First-principles data

At the GGA-PBEsol level, NbVSi (space group P3m1) shows a formation energy per atom of 0.0 eV atom⁻¹.
According to PET-OMAD-S (machine-learned potential), ScAg₂Al (space group Fm-3m) has a volume of 17 A^3/atom. Measurements on ScAg2Al (Fm-3m) find a volume of 17.68 Å³/atom (diffraction).